Computed values

NbMoS₃Se [P1, no. 1], I atom occupying a Se lattice site, site fraction 1/6 | rev-vdW-DF2 (remark: doubtful: it includes the strain energy of another functional's geometry) | ΔE_sub: 0.04 eV
L12 PtCu₃, Na atom occupying a Pt lattice site, 25% Na-doped | DFT (r2SCAN) | average DOS within approximately ±0.4 eV of the Fermi level: 0.324 states/eV per atom
Zr₃Fe₂Rh [P4/mmm, no. 123], neutral Rh vacancy, cell size N_atoms = 24 | v2-sregTM | average DOS within approximately ±0.4 eV of the Fermi level: 0.707 states/eV per atom | near-E_F spin polarization: 21.55 % | cell spin magnetic moment: 3.821 Bohr magnetons | largest atomic spin magnetic moment: 1.170 Bohr magnetons
Ba2Pd4SnSb3 [C222] | DFT (LDA) | average DOS within approximately ±0.4 eV of the Fermi level: 0.534 states/eV per atom
VRh₃ [Pm3̄m, no. 221], Fe atom occupying a vanadium lattice site, 25% Fe-doped | DFT (PBEsol) | average DOS within approximately ±0.4 eV of the Fermi level: 0.810 states/eV per atom | near-E_F spin polarization: 8.36 % | cell spin magnetic moment: 3.686 Bohr magnetons | largest atomic spin magnetic moment: 3.054 Bohr magnetons
Ta2GaC MAX phase [P63/mmc], Ag substituting for Ga, 1 in 8 | DFT (PBEsol) | ΔE_sub: 1.16 eV
HfZrTi2Se8 [C2/m], sheet, 1 layer | MS-PBEl (remark: doubtful: it includes the strain energy of another functional's geometry) | ΔE_f: -1.25 eV per atom
(110) YRhGe surface [Pnma, no. 62], 5.4-Å-thick slab | DFT (r2SCAN) | calculated band gap E_g: 0.00 eV
(100) YScCr₂O₈ surface [I4̄m2, no. 119], 10.4-Å-thick slab | DFT (LDA) (remark: doubtful: it includes the strain energy of another functional's geometry) | γ_surf: 0.76 J/m^2
(110) ScZrRuCo surface [F4̄3m, no. 216], 11.2-Å-thick slab | hybrid DFT (HSE06) | E_vac − E_F: 3.96 eV
ordered Ga₀.₅Al₀.₅Se, Bi atom occupying a Se lattice site (next to 3 Ga) in a sheet, 5.56% Bi-doped | vdW-DF2 (remark: doubtful) | E_vac − E_F: 4.92 eV
Cu₂O₃ [Fdd2, no. 43] | DFT (PBEsol) | lowest zone-center optical phonon frequency (negative if imaginary): 144.8 cm-1
Nb₃In [P4/mmm, no. 123] | OFR2 | calculated band gap E_g: 0.00 eV; vs lab value: Nb3In (Pm-3n): band gap = 0 eV (a metal, no gap)
(001) α-AgVO₃ surface, 7.9-Å-thick slab | DFT (r2SCAN) | EA: 4.84 eV
Pt₇Al [Fm3̄m, no. 225], Ga atom occupying an Al lattice site, site fraction 1/4 | BEEF-vdW | ΔE_sub: 0.84 eV
Pd2Cu2Sn [C2/m], Pt substituting for Pd, 1 in 12 | DFT (r2SCAN) | cell parameter a: 8.073 Å | cell parameter along the b axis: 4.011 Å | c lattice constant: 5.808 Å | average distance from the impurity site to the 12 nearest atoms: 2.774 Å | relative change in volume per atom: 0.151 %
AuCrTe2 [R-3m], (11-20) surface, 3.9 Å film | DFT (r2SCAN) | average DOS within approximately ±0.2 eV of the Fermi level: 0.304 states/eV per atom | near-E_F spin polarization: 100 % | largest atomic spin magnetic moment: 3.436 Bohr magnetons
MgCdHg2Te4 [R3m], (11-20) surface, 6.9 Å film | DFT (PBEsol) | ionisation energy: 5.13 eV
MnNi₃TeSe₃ [R3m, no. 160] | PBEsol+DMFT | maximum long-time d-shell magnetic moment in the paramagnetic phase: 0.391 Bohr magnetons | largest instantaneous d-shell moment m_inst: 2.179 Bohr magnetons | mass enhancement m*/m: 1.376
(0001) Mg₃BN₃ surface [P6₃/m, no. 176], 6.7-Å-thick slab | DFT (PBEsol) | ionisation energy: 4.89 eV
(100) HfNi₂Si₂ surface [P4/nmm, no. 129], 7.4-Å-thick slab | DFT (r2SCAN) | γ_surf: 2.17 J/m^2
Hf₆FeSe₂ [P31m, no. 157], Cl atom occupying a Se lattice site, site fraction 1/6 | hybrid DFT (HSE06) | average DOS within approximately ±0.4 eV of the Fermi level: 0.489 states/eV per atom
WRu₃ [I4/mmm, no. 139] | DFT (PBEsol) | lowest zone-center optical phonon frequency (negative if imaginary): 121.6 cm-1
Sc8As3SeS4 [R-3m], P substituting for As, 1 in 6 | DFT (PBEsol) | ΔE_sub: -0.41 eV